Computed values

Crystal  Symmetry  Case  experimental value  Theory  Remark  Result
alpha-Bi2Te3  -  ultrathin sheet, 1 layer thick  Bi2Te3 (rhombohedral tetradymite, R-3m): band gap = 0.14 eV (film, 10 layers, 300 K, ARPES)  r²SCAN+rVV10  -  calculated energy band gap 1.3 eV
SrLaAsSe  R3m  Bi substituting for Se, 1 in 7  -  r²SCAN0  doubtful  M_tot per cell 1 μ_B
AlB2  P6/mmm  Ag substituting for Al, 1 in 24  -  DFT (LDA)  -  electronic DOS in a window of about ±0.4 eV centered on the Fermi energy 0.129 states/eV per atom
InGa6P7  #1  Va_P[0] (site 3 of 4), calculated in a cell of 28 atoms  -  DFT-r2SCAN  doubtful: the moment doesn't fit the electron count, so bands are partly filled on this k-mesh  M_tot per cell 0.667 μ_B; maximum spin magnetic moment on a single atom 0.133 μ_B
ZrPbO4  I41md  (110) surface, 4.9 Å film  -  DFT-HSE06  -  calculated Eg^dir 2.770 eV
Pt5Cu3  #166  -  -  EAM (force field)  -  isotropic shear modulus μ (Hill approximation) 61.63 GPa; Young's modulus (Voigt–Reuss–Hill average) 169.4 GPa; second-order elastic constant C11 332.1 GPa; second-order elastic constant C12 188.1 GPa; second-order elastic constant C13 161.4 GPa; second-order elastic constant C33 333.2 GPa
In6Ga2Bi  #12  -  -  DFT (LDA)  doubtful  electronic DOS in a window of about ±0.2 eV centered on the Fermi energy 0.426 states/eV per atom
In3Se2  #166  S_Se, 1 in every 14 substituted  -  DFT-HSE06  -  electronic DOS in a window of about ±0.4 eV centered on the Fermi energy 0.198 states/eV per atom